[EAM (force field)] hcp Ni in P63/mmc, +1.5% biaxial strain in the (0001) plane (remark: without LO-TO splitting): highest optical phonon frequency at Γ = 329 cm⁻¹
[PBEsol] TlIn2P3 in P3m1 (remark: without LO-TO splitting): highest optical phonon frequency at Γ = 321 cm⁻¹
[PBE] GeS, freestanding sheet, uniaxially strained by -1.5% along a shortest lattice vector (remark: without LO-TO splitting): highest optical phonon frequency at Γ = 337 cm⁻¹
[PBEsol] GeSe, freestanding sheet, in-plane strain: +2%, biaxial (remark: without LO-TO splitting): highest optical phonon frequency at Γ = 243 cm⁻¹
[PET-MAD-S 1.6+D3(BJ) (machine-learned potential)] trigonal platinum sulfide PtS2 in P-3m1, (0001) in-plane biaxial strain of +2% (remark: doubtful: it relaxed to a cell whose proportions differ from the given one's by over 8%; without LO-TO splitting): highest optical phonon frequency at Γ = 340 cm⁻¹; vs expt.: PtS2 (P-3m1): highest zone-centre phonon 343 cm⁻¹ (film, Raman)
[PET-MAD-S 1.6+D3(BJ) (machine-learned potential)] tetragonal barium hafnium lead oxide Ba2HfPbO6 in P4/mmm, (001) in-plane biaxial strain of +3%, no out-of-plane cell relaxation (remark: without LO-TO splitting): highest optical phonon frequency at Γ = 706 cm⁻¹
[PET-OMAD-S (machine-learned potential)] cadmium telluride CdTe, (110) in-plane biaxial strain of -1% (remark: without LO-TO splitting): highest optical phonon frequency at Γ = 147 cm⁻¹; vs expt.: unstrained CdTe (F-43m): highest zone-centre phonon 141 cm⁻¹ (Raman scattering)
[PET-OMat-S+D3(BJ) (machine-learned potential)] hexagonal ordered W0.25Mo0.75S2 in P-6m2 (remark: without LO-TO splitting): highest optical phonon frequency at Γ = 462 cm⁻¹
[PET-OMat-S (machine-learned potential)] tetragonal ordered MgS0.25Te0.75 in P-4m2, (001) in-plane biaxial strain of -0.75% (remark: without LO-TO splitting): highest optical phonon frequency at Γ = 310 cm⁻¹
[LDA] hexagonal tungsten sulfide WS2 in P6_3/mmc, +1.5% [1-100] uniaxial strain (remark: without LO-TO splitting): highest optical phonon frequency at Γ = 441 cm⁻¹; vs expt.: unstrained WS2 (P63/mmc): highest zone-centre phonon 438.3 cm⁻¹ (powder, 300 K, infrared reflectance)
[MACE-MPA-0 (machine-learned potential)] rock-salt YSe in Fm-3m, -3% biaxial strain in the (001) plane, other dimensions held (remark: without LO-TO splitting): highest optical phonon frequency at Γ = 210 cm⁻¹
[PBE] orthorhombic niobium tungsten oxide NbWO4 in Cmmm, (001) in-plane biaxial strain of +3%, no out-of-plane cell relaxation (remark: without LO-TO splitting): highest optical phonon frequency at Γ = 565 cm⁻¹
[SevenNet-l3i5 (machine-learned potential)] NaBiF2Br2 in P4mm, +2% biaxial strain in the (001) plane (remark: without LO-TO splitting): highest optical phonon frequency at Γ = 255 cm⁻¹
[PBEsol] orthorhombic tantalum oxide Ta2O5 in Cmmm (remark: without LO-TO splitting): highest optical phonon frequency at Γ = 855 cm⁻¹
[PBEsol] trigonal ordered In0.5Ga0.5P in P3m1 (remark: without LO-TO splitting): highest optical phonon frequency at Γ = 365 cm⁻¹; vs expt.: In0.5Ga0.5P (alloy, F-43m): highest zone-centre phonon 372 cm⁻¹ (infrared transmission)
[LDA] GeBiSb3Se7 in P3m1 (remark: without LO-TO splitting): highest optical phonon frequency at Γ = 209 cm⁻¹